Calculations on a 2D form of YI$_3$ with DFT (PBEsol) yield a hole conductivity effective mass (directional harmonic mean) of 0.675 m_0. Calculations on Cr$_2$Y$_2$B$_3$ (space group C2/m) (at the lattice parameters of Y$_2$Cr$_2$C$_3$) with r2SCAN meta-GGA yield a mean density of states in a window of roughly ±0.2 eV centred on E$_F$ of 0.672 states/eV per atom. With MS-PBEl, we obtain for PtC2O4 (space group P21/c) (remark: doubtful) an average electron effective mass of 1.99 m_0. With PET-OMat-S (machine-learned potential), we obtain for NbMo$_4$N$_4$ (space group I4/m) a formation energy of -0.45 eV per atom. With DFT (PBEsol), we obtain for Ru$_3$CoW (space group Cm) a formation energy of 0.06 eV per atom. Calculations on AlSb (space group R-3m) (P = 4 GPa) with PET-OMAD-S (machine-learned potential) yield a volume per atom of 21.0 Å3/atom. In the lab, AlSb (F-43m) at ambient pressure shows a volume of 28.86 Å³/atom (diffraction). With DFT (PBEsol), we obtain for Ni$_3$VTi$_2$ (space group R-3m) (uniaxial [1-100] strain of -2%) a volume per atom of 12.5 Å3/atom. With DFT (PBEsol), we obtain for VTi$_2$ZrC$_4$ (space group C2/m) a formation energy of -0.77 eV per atom.